PBE run on monoclinic AgO finished: volume = 14.3 Å³/atom; vs experiment: volume = 13.25 Å³/atom (diffraction)
PBE run on monoclinic H₄MnO₂BrCl in #8 finished: energy of formation = -1.02 eV/atom
LAK run on orthorhombic ordered Hf₀.₅Ti₀.₅O₂ in #18 (remark: doubtful) finished: mean electron mass = 5.35 m_e
r2SCAN run on FeLa2BiO6 in R-3, +1.6% uniaxial strain along [1-100] finished: lattice constant c = 13.89 Å, density = 7.289 g/cm³, mean distance to the nearest neighbour = 2.131 Å, shortest distance from O to its first shell of neighbours = 2.009 Å, longest distance from O to its first shell of neighbours = 2.054 Å, mean transverse strain = -0.586 %
LDA run on Ga2AlP3 in Imm2 (remark: doubtful) finished: mean electron mass = 0.36 m_e
LDA run on orthorhombic Sn₂GeSiS₈ in #35 finished: density of states within about 0.4 eV of the Fermi level = 0.212 states/eV per atom
GFN1-xTB (tight binding) run on C in Fd-3m, -1% biaxial strain in the (001) plane finished: mean electron mass = 0.37 m_e; vs experiment: unstrained C (diamond, Fd-3m): electron mass = 0.386 m_e (single crystal, conductivity, time-resolved cyclotron resonance)
EAM (force field) run on Au7Cu3 in C2, +3% biaxial strain in the (100) plane finished: energy relative to the unstrained cell = 10.85 meV/atom, mean in-plane stress, positive in tension = 3.726 GPa
BLYP+D3(BJ) run on antifluorite Mg₂Si finished: theoretical band gap = 0.45 eV; vs experiment: band gap = 0.77 eV (cubic)
PBEsol+SOC run on tetragonal Sn₂HF in #115, under 6 GPa pressure finished: density of states within about 0.2 eV of the Fermi level = 0.320 states/eV per atom, mean Fermi velocity = 7.457 10⁵ m/s
SevenNet-0 (machine-learned potential) run on orthorhombic CuCoNb in #74, under uniaxial strain of -1.2% in the [001] direction finished: energy relative to the unstrained cell = 0.776 meV/atom, uniaxial stress, positive in tension = -1.558 GPa
PET-OMat-S (machine-learned potential) run on tetragonal CoCrLi₂P₂ in #115 finished: elastic constant C44 = 32.83 GPa
PET-OMAD-S (machine-learned potential) run on trigonal AlGa₅N₅P in #156 finished: lowest optical phonon at the zone centre (negative if imaginary) = 61.63 cm⁻¹
PBE run on tetragonal AlCrW₂N₂ in #99 finished: density of states within about 0.2 eV of the Fermi level = 0.605 states/eV per atom
PET-OMat-S+D3(BJ) (machine-learned potential) run on trigonal In₈N₅P₃ in #156 finished: volume = 19.0 Å³/atom
SevenNet-0+D3(BJ) (machine-learned potential) run on Sc2Cl3Br3 in R3 finished: energy of formation = -2.17 eV/atom
WC run on monoclinic Al₃P₂As in #9 finished: theoretical smallest direct gap = 1.570 eV
PBEsol run on rhombohedral Sc₂O₃ in #167, fixed In₂O₃ cell finished: mean distance to the nearest neighbour = 2.140 Å, mean distance from the Sc site to its 6 nearest neighbours = 2.193 Å
PBEsol run on cubic Fe₄N in #215 finished: density of states within about 0.2 eV of the Fermi level = 1.189 states/eV per atom, spin polarisation near the Fermi level = -60.05 %, largest spin moment on one atom = 1.585 μB; vs experiment: Fe4N (Pm-3m): ordered moment = 2 μB (for Fe, face-centre site next to N, approximate)
PBE run on O3-type CrNaO₂, under 5 GPa pressure finished: volume = 10.2 Å³/atom
PBE run on orthorhombic Al₅Ag₂Ni in #25 finished: density of states within about 0.2 eV of the Fermi level = 0.358 states/eV per atom
PBE+D3(BJ) run on rhombohedral PtTe in #166 finished: volume = 22.2 Å³/atom; vs experiment: volume = 22.65 Å³/atom (diffraction)
PW91 run on monoclinic VTiO₄ in #7 finished: density of states within about 0.4 eV of the Fermi level = 0.358 states/eV per atom, largest spin moment on one atom = 0.917 μB
PBEsol run on tetragonal PbMnIn₂Te₄ in #121 finished: net moment = 0.00 μB/atom
PBE run on FePO4 in Cmcm, +1% biaxial strain in the (001) plane finished: lattice constant a = 5.360 Å, lattice constant b = 8.000 Å, lattice constant c = 6.403 Å, density = 3.648 g/cm³, mean distance to the nearest neighbour = 1.613 Å, shortest distance from O to its first shell of neighbours = 1.537 Å; vs experiment: FePO4 (Cmcm): a = 5.231, b = 7.774, c = 6.333 Å (neutron powder diffraction, on the paper's own axes); FePO4 (FePO4-II (high-pressure phase), Cmcm): density = 3.84 g/cm³
GFN1-xTB (tight binding) run on hexagonal Mo₃WS₆Se₂ in #187 (remark: doubtful: it relaxed to a cell whose proportions differ from the given one's by over 8%; without LO-TO splitting) finished: top optical phonon = 406 cm-1
rVV10 run on rhombohedral Sn₃Si₄C₃Ge₄ in #160, under 6 GPa pressure finished: theoretical band gap = 0.00 eV
GFN1-xTB (tight binding) run on monoclinic ordered Si₀.₅Ge₀.₅ in #8, +1.6% biaxial strain parallel to (010) (remark: without LO-TO splitting) finished: top optical phonon = 418 cm-1; vs experiment: Si0.5Ge0.5 (diamond-type random alloy, Fd-3m): highest zone-centre phonon = 490 cm⁻¹ (film, 300 K, Raman scattering)
r2SCAN run on griceite (LiF), under 20 GPa pressure finished: mean electron mass = 1.07 m_e
r2SCAN run on trigonal ordered Sc₀.₅Al₀.₅N in #156, fixed InAlN₂ cell finished: theoretical smallest direct gap = 3.300 eV
PBEsol run on monoclinic Nb₆CP₅ in #10 finished: energy of formation = -0.70 eV/atom
PBEsol run on orthorhombic SiTeO₄ in #65 (remark: doubtful: the gap is so narrow that the bands may be inverted) finished: hole mass (harmonic mean over directions) = 0.487 m_e